Computed values

Compound & Space group & System & Functional & Remark & Result & measured \\
\hline
CeYPaO6 & P3m1 & - & r²SCAN & - & G-modulus 87 GPa; Young's modulus of elasticity 228 GPa & - \\
tetragonal InSe & I4₁/a & - & r2SCAN+rVV10 & - & calculated density 4.96 g/cm^3; ΔE vs. competing phases 224 meV per atom; energy of cohesion 3.10 eV atom⁻¹ & InSe (phase not stated): density 5.55 g/cm³ \\
triclinic NbAlInSe₅ & P1 & - & r2SCAN+rVV10 & - & volume per atom 25.2 Å³/atom & - \\
orthorhombic ordered GeSe₀.₇₅S₀.₂₅ & Pmn2₁ & - & r2SCANh & - & volume per atom 23.2 Å³/atom & - \\
triclinic RuScAu₂O₆ & P1̄ & - & r²SCAN & - & formation energy per atom -1.29 eV atom⁻¹ & - \\
hexagonal Ir₃FeU₂ & P6₃/mmc & - & r²SCAN & - & formation energy per atom -0.60 eV atom⁻¹ & - \\
monoclinic V₂NbCrLi₂O₈ & C2/c & - & r²SCAN & the magnetic order is undecided & max. atomic moment 2.36 Bohr magnetons; magnetic polarization J 0.00 T; energy gain of the FM state over the most stable alternative spin configuration -39 meV per magnetic atom & - \\
monoclinic Sc₂S₃ & C2/m & - & diffusion Monte Carlo on cohesion (with LDA's fixed nodes) & - & atomisation energy per atom calculated with diffusion QMC 5.44 eV atom⁻¹ & Sc2S3 (Fddd): cohesive energy 5.71 eV per atom (heats of formation) \\
orthorhombic HfCdBi₂S₆ & Pbcn & without spin polarization & r2SCAN+rVV10 & - & calculated density 6.47 g/cm^3; energy of cohesion 4.05 eV atom⁻¹ & - \\
cubic Laves phase Al₂La & Fd3̄m & - & the RPA on the volume (on r2SCAN's orbitals) & - & RPA equilibrium volume 22.75 Å³/atom & - \\
cubic Zn₃Cr₃C & Fd3̄m & - & r²SCAN & - & formation energy per atom 0.02 eV atom⁻¹ & - \\
C15 Co₂Nb & Fd3̄m & - & r2SCAN+rVV10 & - & volume per atom 12.9 Å³/atom & volume 12.95 Å³/atom (diffraction) \\
orthorhombic TiNi₂SiO₆ & Pna2₁ & - & r2SCAN+U & - & calculated density 4.60 g/cm^3; ΔE vs. competing phases 37 meV per atom & - \\
orthorhombic TiCa₃N₃ & Cmcm & - & r²SCAN & - & bulk modulus B0 88 GPa & - \\
C14 Mn₂Ti & - & - & PBEsol & - & formation energy per atom -0.27 eV atom⁻¹ & formation enthalpy -87 kJ/mol (give or take 0.023, at 298 K, by drop calorimetry) \\
monoclinic RuWHf & P2₁/m & - & r²SCAN & - & formation energy per atom -0.52 eV atom⁻¹ & - \\
cubic MnTi₃N & Pm3̄m & - & r²SCAN & - & bulk modulus B0 163 GPa & - \\
tetragonal NiCo₃ & I4/mmm & - & r²SCAN & - & formation energy per atom 0.00 eV atom⁻¹ & - \\
hexagonal Ag₆TiLa & P6₃/mmc & - & r²SCAN & - & max. atomic moment 1.69 Bohr magnetons; magnetic polarization J 0.20 T; unsigned degree of spin polarisation at EF 35 %; energy gain of the FM state over the most stable alternative spin configuration 27 meV per magnetic atom & - \\
triclinic Cu₃PdP₄O₁₄ & P1 & - & r2SCAN+rVV10 & - & bulk modulus B0 84 GPa & - \\
MoB2O6 & Pmn21 & - & r²SCAN & - & G-modulus 27 GPa; Young's modulus of elasticity 61 GPa & - \\
rhombohedral CuFe₂Hf₅ & R3̄m & - & r²SCAN & the magnetic order is undecided & max. atomic moment 1.99 Bohr magnetons; magnetic polarization J 0.17 T; unsigned degree of spin polarisation at EF 42 %; energy gain of the FM state over the most stable alternative spin configuration 3 meV per magnetic atom & - \\
monoclinic WHfO₄ & P2₁/c & (100) facet & r²SCAN & - & E_vac − EF 4.29 eV & - \\
tetragonal Rh₂Fe₄ThY₂Ge₂Si₄ & I4/mmm & - & r²SCAN & - & calculated density 7.31 g/cm^3; energy of cohesion 5.40 eV atom⁻¹; total density of states (TDOS) at EF 0.349 per eV per atom & - \\